{"formula": "IrCuGa6", "sg": "P-6m2", "case": "at 4 GPa", "xc": "PBEsol", "volume per atom [A^3/atom]": 15}
{"formula": "Hf₂TiTe₆", "sg": "P3̄m1", "xc": "vdW-DF-cx", "volume per atom [A^3/atom]": 29}
{"formula": "chalcopyrite LiInTe₂", "xc": "r2SCAN+D3(BJ)", "volume per atom [A^3/atom]": 32}
{"formula": "BaSrHfTiO6", "sg": "P42/mmc", "xc": "PBEsol", "volume per atom [A^3/atom]": 13}
{"formula": "TiPt₄Te₆Se₄", "sg": "P3m1", "xc": "rev-vdW-DF2", "volume per atom [A^3/atom]": 24}
{"formula": "CoPtSi₂", "sg": "Pm", "xc": "LDA", "volume per atom [A^3/atom]": 13}
{"formula": "Sn₄CuAu₃", "sg": "P3̄m1", "case": "(0001) in-plane biaxial strain of +1%", "xc": "PBE", "volume per atom [A^3/atom]": 23}
{"formula": "Ni₂₀B₆Sn₃", "sg": "Fm3̄m", "case": "uniaxial strain ∥ [111]: +1.5%", "lab value": "unstrained Ni20B6Sn3 (Fm-3m): volume = 10.26 Å³/atom (diffraction)", "xc": "r2SCAN", "volume per atom [A^3/atom]": 10}
{"formula": "α-LiAlO₂", "sg": "R3̄m", "case": "(0001) in-plane biaxial strain of +1%", "lab value": "unstrained LiAlO2 (P41212): volume = 10.43 Å³/atom (345 K, diffraction)", "xc": "PBEsol", "volume per atom [A^3/atom]": 8}
{"formula": "CePd₂Ga₂", "sg": "P4/nmm", "xc": "r2SCAN", "volume per atom [A^3/atom]": 19}
{"formula": "Ta₂MoCN₂", "sg": "Amm2", "xc": "LDA", "volume per atom [A^3/atom]": 11}
{"formula": "Pb₄SnS₅", "sg": "Immm", "xc": "PET-OMAD-S (machine-learned potential)", "volume per atom [A^3/atom]": 25}
{"formula": "Fe2Pt2Co3", "sg": "I4/mmm", "case": "+1.5% biaxial strain in the (100) plane", "xc": "MACE-MPA-0 (machine-learned potential)", "volume per atom [A^3/atom]": 13}
{"formula": "ordered Sn₀.₅Ge₀.₅", "sg": "P6₃mc", "case": "uniaxial strain ∥ [0001]: +1.2%", "xc": "GFN1-xTB (tight binding)", "volume per atom [A^3/atom]": 28}
{"formula": "Sc₃V₂Si₃", "sg": "P6₃/mcm", "xc": "PBE", "volume per atom [A^3/atom]": 16}
{"formula": "Pb2HfTiO6", "sg": "Fm-3m", "xc": "PBE", "volume per atom [A^3/atom]": 13}
{"formula": "hcp Ir", "lab value": "Ir (Fm-3m): volume = 14.15 Å³/atom (diffraction)", "xc": "LDA", "volume per atom [A^3/atom]": 14}
{"formula": "GeSn₂N₄", "sg": "I4̄2d", "case": "at p = 16 GPa", "xc": "r2SCAN+rVV10", "volume per atom [A^3/atom]": 12}
{"formula": "ErNiAl4", "sg": "Cmcm", "xc": "PBE", "volume per atom [A^3/atom]": 17}
{"formula": "CsRbSiBrI5", "sg": "Imm2", "case": "+0.8% biaxial strain in the (001) plane", "xc": "SevenNet-0 (machine-learned potential)", "volume per atom [A^3/atom]": 42}
{"formula": "Cu3Au-type PdCu₃", "lab value": "volume = 12.56 Å³/atom (diffraction)", "xc": "PET-OMat-S (machine-learned potential)", "volume per atom [A^3/atom]": 13}
{"formula": "tetragonal InTe", "lab value": "InTe (Fm-3m): volume = 29.22 Å³/atom (diffraction)", "xc": "PBEsol", "volume per atom [A^3/atom]": 30}
{"formula": "La2LuAlO6", "sg": "R-3", "xc": "PBE", "volume per atom [A^3/atom]": 13}
{"formula": "B1 NaI", "lab value": "volume = 33.90 Å³/atom (diffraction)", "xc": "PW91", "volume per atom [A^3/atom]": 35}